CuCrS2 [No. 160], neutral S on the Cu site, under +3% of biaxial strain in the (0001) plane, 28-atom cell, from the pure elements by WC (remark: doubtful: it includes the strain energy of another functional's geometry) → formation energy 1.4 eV
rutile (TiO2), (100) surface plane, 11.5 Å film by PBEsol → CBM depth below vacuum 5.6 eV [lab value: TiO2 (rutile, P42/mnm): electron affinity 4 eV (single crystal, derived from Au barrier height, assuming effective mass 9 m0, Au Schottky barrier)]
Fe4PtNi3 [Cmmm] by PBE → lattice parameter a 5.135 angstrom, b lattice parameter 7.302 angstrom, c-axis lattice parameter 5.147 angstrom
Li2CO3 [No. 12] by r²SCAN → mean atomic volume 9 A^3/atom [lab value: Li2CO3 (C2/c): volume 9.74 Å³/atom (diffraction)]
SnGe2SeTe2 [No. 156] by HSE06 → calculated Eg^dir 0.470 eV
FeB-type TiSi [No. 62], Sn atom occupying a Si lattice site, 1 in 16 by PBEsol → substitution energy E_sub 1.9 eV
In2AlSb3 [I-4m2], (100) surface, 4.5 Å film by PBEsol → surface energy σ 0.4 J/m²
HfTiN [Cmmm] by PBE → mean atomic volume 14 A^3/atom
monoclinic GaAlO3, (100) surface plane, 11.8 Å film by MACE-MPA-0 (machine-learned potential) → surface energy σ 0.6 J/m²
ordered Sn0.5Ge0.25Si0.25O2 [No. 10] by MACE-MPA-0 (machine-learned potential) → Voigt–Reuss–Hill shear modulus 113.2 GPa, polycrystalline Young's modulus (Hill) 286.5 GPa, largest normal-mode wavenumber at the simulation cell's Brillouin-zone center 797.1 cm-1
ordered Mg2.5Zn0.5Al2N4 [No. 1] by PBE+D3 (remark: doubtful: it includes the strain energy of another functional's geometry) → mixing enthalpy with respect to C2/c Mg3Al2N4 and C2/c Zn3Al2N4 11.75 meV/atom
CoC2N2S2 [C2/m], neutral N vacancy, 28-atom cell, from the pure elements by PET-OMat-S (machine-learned potential) (remark: doubtful: it includes the strain energy of another functional's geometry) → formation energy 1.8 eV
low cristobalite (SiO2), (001) surface plane, 10.6 Å film by HSE06@PBE → valence band maximum below the vacuum level 9.5 eV [lab value: SiO2 (amorphous): ionisation energy 9.4 eV]
hcp Rh [P63/mmc], (10-11) surface, 10.3 Å film by PBEsol → E_vac − EF 5.2 eV [lab value: Rh (Fm-3m): work function 4.58 eV (outgassed surface, thermionic emission)]
ordered AlSb0.25As0.75 [No. 215] by PBE → formation energy -0.4 eV/atom
CaB6 [No. 221], C atom occupying a B lattice site, 2.08% C by r²SCAN → lattice parameter a 4.127 angstrom, mean dopant-site bond length (CN = 5) 1.669 angstrom, ΔV_atom/V_atom -0.948 %